BN (boron nitride) in #186 / r2SCAN meta-GGA / bulk modulus K: 178 GPa [lab value: BN (4-coordinate): bulk modulus = 369 GPa]
Al$_{3}$AsSe$_{3}$ in #160 / r2SCAN+rVV10 / bulk modulus K: 55 GPa
Li-Ag-Au compound LiAg$_{4}$Au$_{4}$ in #139 / r2SCAN meta-GGA / bulk modulus K: 113 GPa
Sb2Se3 in P-3m1 / r2SCAN+rVV10 / bulk modulus K: 35 GPa [lab value: Sb2Se3 (Pnma): bulk modulus = 32.7 GPa (powder, pressure-volume equation of state)]
Hf-Ta-Ni compound HfTaNi in #127 / r2SCAN meta-GGA / bulk modulus K: 181 GPa
RuO$_{2}$H in #4 / r2SCAN meta-GGA / bulk modulus K: 214 GPa
Fe-Ni compound Fe$_{3}$Ni in #166 / r2SCAN meta-GGA / bulk modulus K: 189 GPa
Y$_{2}$Si$_{7}$O$_{2}$ in #166 / r2SCAN meta-GGA / bulk modulus K: 105 GPa
rubidium bismuth oxide RbBiO$_{3}$ in #221 / r2SCAN+rVV10 / bulk modulus K: 107 GPa
calcium palladium silicide Ca$_{6}$PdSi$_{2}$ in #189 / r2SCAN+rVV10 / bulk modulus K: 41 GPa
DyCdGa in P-62m / r2SCAN meta-GGA / bulk modulus K: 77 GPa
Ca$_{5}$Zr$_{3}$Nb$_{2}$C$_{4}$O$_{6}$ in #166 / r2SCAN meta-GGA / bulk modulus K: 174 GPa
titanium chromium silicide TiCrSi$_{4}$ in #22 / r2SCAN meta-GGA / bulk modulus K: 137 GPa
praseodymium nickel silicide PrNiSi in #109 / r2SCAN meta-GGA / bulk modulus K: 103 GPa
radium niobium oxide RaNbO$_{3}$ in #194 / r2SCAN meta-GGA / bulk modulus K: 129 GPa
TlBiNiMnO$_{6}$ in #7 / r2SCAN+U / bulk modulus K: 177 GPa
barium cadmium tantalum oxide Ba$_{2}$CdTaO$_{6}$ in #225 / r2SCAN meta-GGA / bulk modulus K: 121 GPa
lead ruthenium oxide Pb$_{2}$Ru$_{2}$O$_{7}$ in #46 / r2SCAN meta-GGA / bulk modulus K: 127 GPa
TiWIr$_{2}$Pt$_{2}$Zn$_{2}$ in #115 / r2SCAN meta-GGA / bulk modulus K: 243 GPa
gadolinium bismuth iron oxide GdBiFe$_{2}$O$_{6}$ in #31 / r2SCAN meta-GGA / bulk modulus K: 183 GPa
barium neodymium phosphide Ba$_{2}$Nd$_{7}$P$_{6}$ in #166 / DFT (PBEsol) / bulk modulus K: 41 GPa
sodium indium tin phosphide NaInSn$_{2}$P$_{4}$ in #82 / r2SCAN meta-GGA / bulk modulus K: 55 GPa
Be$_{3}$GeP$_{2}$S$_{2}$ in #115 / r2SCAN meta-GGA / bulk modulus K: 94 GPa
Sc-Mn-Co-Al compound ScMnCo$_{4}$Al$_{2}$ in #123 / DFT (PBEsol) / bulk modulus K: 183 GPa
Mn$_{2}$HF$_{3}$ in #164 / r2SCAN+U / bulk modulus K: 68 GPa
Ga19P7Se13 in Cm / r2SCAN+rVV10 / bulk modulus K: 43 GPa
calcium niobium molybdenum oxide Ca$_{2}$NbMoO$_{6}$ in #14 / r2SCAN+U / bulk modulus K: 173 GPa
Ti2ZnO in P63/mmc / r2SCAN+rVV10 / bulk modulus K: 160 GPa
CoAl(BO$_{3}$)$_{2}$ in #13 / r2SCAN meta-GGA / bulk modulus K: 233 GPa
cesium titanium molybdenum oxide Cs$_{2}$TiMo$_{3}$O$_{12}$ in #150 / r2SCAN meta-GGA / bulk modulus K: 14 GPa
Ca$_{3}$SnSe$_{2}$S$_{2}$ in #123 / r2SCAN+rVV10 / bulk modulus K: 58 GPa
cubic BaF2 in Fm-3m / r2SCAN meta-GGA / bulk modulus K: 61 GPa [lab value: bulk modulus = 57 GPa]